r²SCAN predicts that TiCu<sub>2</sub>Al (space group P4/mmm, #123) (P4/mmm order with 33% unlike pairs) has a net magnetic moment μ of 0.22 μB per atom.
LDA gives Mn<sub>4</sub>FePtNi<sub>4</sub> (space group P4/m, #83) a net magnetic moment μ of 1.93 μB per atom.
r²SCAN gives BaSrMnZn2As2O2 (space group I4mm) (+1% biaxial strain in the (001) plane) a net magnetic moment μ of 0.54 μB per atom.
HISS predicts that MoAu<sub>8</sub> (space group I4/mmm, #139) has a net magnetic moment μ of 0.46 μB per atom.
optB88-vdW gives La<sub>2</sub>CoN<sub>3</sub> (space group Immm, #71) a net magnetic moment μ of 0.33 μB per atom.
SCAN+rVV10 predicts that C<sub>20</sub>H<sub>16</sub>Br<sub>4</sub>FeS<sub>8</sub>Se<sub>8</sub> (space group P-1, #2) (-2.4% biaxial strain in the (010) plane) has a net magnetic moment μ of 0.08 μB per atom.
r²SCAN predicts that La<sub>2</sub>MnPt<sub>3</sub>As<sub>4</sub> (space group P-4m2, #115) (spins alternating (110) planes) has a net magnetic moment μ of 0.00 μB per atom.
WC predicts that plutonium antimonide (PuSb) (space group P4/mmm, #123) has a net magnetic moment μ of 2.90 μB per atom. Experimentally, PuSb (Fm-3m) has a net moment of 0.335 μB/atom (by magnetisation measurements).